First-principles data

| crystal | symmetry | system | theory | remark | result | experimental value |
|---|---|---|---|---|---|---|
| LiO2 | Pbca | - | r2SCAN | - | elastic constant C44 21.9 GPa; elastic constant C55 45.4 GPa; elastic constant C66 11.0 GPa | - |
| C12H15ClO3 | P-1 | - | r2SCAN+rVV10 | - | zz component of the Cl electric-field-gradient tensor in its principal axis system 33.9 ×10²¹ V/m²; EFG asymmetry parameter η at the Cl site 0.01; magnitude of e²qQ/h at the Cl site 67.1 MHz; highest ν_NQR(Cl) 33.5 MHz | - |
| Ti2VO5 | Cmcm | - | HSE06 | - | calculated single-spin-channel band gap 5.43 eV | - |
| Cu4CoGe2S7 | C2 | - | r2SCAN | - | elastic constant C46 -1.8 GPa | - |
| C12H9NO4S2 | P-1 | - | r2SCAN with spin–orbit coupling | - | valence-band spin splitting 0.00 meV; linear-in-k valence-band spin-splitting parameter 0.00 eV Å; conduction-band spin splitting 0.00 meV; spin-splitting parameter α of the conduction band 0.00 eV Å | - |
| PtAuF6 | C2/c | - | r2SCAN shifted to the HSE06 gap | - | n(589 nm) at 8° from the a axis 2.74; nb(589 nm) 2.07; n(589 nm) nearly ⊥ ab 2.53 | - |
| Sr3Pd2P3 | Cmcm | - | r2SCAN | - | rigidity modulus 39.7 GPa; E 99.6 GPa; Poisson's ratio ν 0.26; calculated density 5.19 g/cm³; inverse volume compressibility 67.9 GPa; universal elastic anisotropy (AU) 0.11 | - |
| NaLiGa2Si4O12 | C2 | - | r2SCAN | - | zz component of the Na electric-field-gradient tensor in its principal axis system 1.53 ×10²¹ V/m²; EFG asymmetry parameter η at the Na site 0.08; magnitude of e²qQ/h at the Na site 3.85 MHz; highest ν_NQR(Na) 1.93 MHz; zz component of the Li electric-field-gradient tensor in its principal axis system -0.085 ×10²¹ V/m²; EFG asymmetry parameter η at the Li site 0.25 | - |
| K2PdTeS | Imm2 | - | r2SCAN+rVV10 | - | energy spacing of the two uppermost valence bands 0.02 eV | - |
| Na2AuSb2 | C2/m | - | r2SCAN+rVV10 | - | DOS at EF with SOC 0.30 per eV per atom | - |
| Mg2GaAl | C2/m | - | r2SCAN | - | formation energy per atom -0.06 eV atom⁻¹ | - |
| Sc3In3UTe8 | R-3m | - | r2SCAN+rVV10 | - | electronic density of states at the Fermi level N(EF) 0.24 per eV per atom | - |
| Zr4TiIn5 | P4/mmm | - | r2SCAN | - | per-atom electron population of the occupied In(5p) states 2.3; band center ε_5p − EF of occupied In states -2.89 eV | - |
| La3Pt3Ge | C2/m | - | r2SCAN | - | DOS at EF with SOC 0.71 per eV per atom | - |
| MoRh5Zn4 | P4/mmm | - | r2SCAN | - | reflectivity at 450 nm 55 %; reflectivity at 550 nm 56 %; reflectivity at 633 nm 57 %; reflectivity at 650 nm 58 % | - |
| BaPt2P3 | P21/c | - | r2SCAN | - | b-axis hole effective mass 0.34 m_0; hole effective mass mh* at 8° to the [101] axis 0.46 m_0; hole effective mass mh* at 12° to the [10−1] axis 1.1 m_0 | - |
| KMn(HCO2)3 | C2/c | - | r2SCAN+U | - | shortest H–C bond length 1.11 Å; shortest C–O bond length 1.25 Å; shortest Mn–O bond length 2.18 Å; shortest K–O bond length 2.77 Å | - |
| ScFe6Al6 | Immm | - | r2SCAN | - | intraband plasma frequency 3.36 eV; root-mean-square Fermi velocity 3.68 ×10⁵ m/s; ρ0λ product 17.9 ×10⁻¹⁶ Ω m²; smallest principal plasma frequency 2.30 eV; largest principal value of ωp 4.71 eV; ρ × λ (best axis) 9.78 ×10⁻¹⁶ Ω m² | - |
| BaZrP2 | R-3m | - | r2SCAN+rVV10 | - | rigidity modulus 47.5 GPa; E 118 GPa; Poisson's ratio ν 0.24; calculated density 4.88 g/cm³; inverse volume compressibility 76.3 GPa; universal elastic anisotropy (AU) 1.1 | - |
| La2CoPtO6 | R-3 | - | HSE06 | - | largest magnitude of the magnetisation integrated over one Co-centred atomic sphere 2.58 μB | La2CoPtO6 (monoclinic double perovskite, P21/c): ordered moment 2.8 μB (for Co, 12 K, neutron powder diffraction) |
| CaMg5Au6 | P2/m | - | r2SCAN | metallic, and in good metals electrons carry most of the heat | B/G 2.98; P-wave velocity VP 3.44 km/s; transverse sound velocity 1.66 km/s; vm 1.86 km/s; Debye temperature 210 K; minimum lattice thermal conductivity κ_min 0.54 W/m-K | - |
| PtAg4 | C2/m | - | r2SCAN | - | average atomic basin volume of platinum from Bader analysis 18.9 Å³; average atomic basin volume of silver from Bader analysis 16.2 Å³ | - |
| MgAu2Al3 | Pmc2_1 | - | r2SCAN | - | intraband plasma frequency 5.67 eV; root-mean-square Fermi velocity 9.43 ×10⁵ m/s; ρ0λ product 15.6 ×10⁻¹⁶ Ω m²; smallest principal plasma frequency 2.99 eV; largest principal value of ωp 6.97 eV; ρ × λ (best axis) 10.5 ×10⁻¹⁶ Ω m² | - |
| Ag2PdSnF8 | P-1 | Sn-119 Mossbauer data | r2SCAN | - | Sn isomer shift relative to CaSnO3 or SnO2 -0.17 mm/s; Sn quadrupole splitting -1.10 mm/s; zz component of the Sn electric-field-gradient tensor in its principal axis system 13.0 ×10²¹ V/m²; EFG asymmetry parameter η at the Sn site 0.38 | - |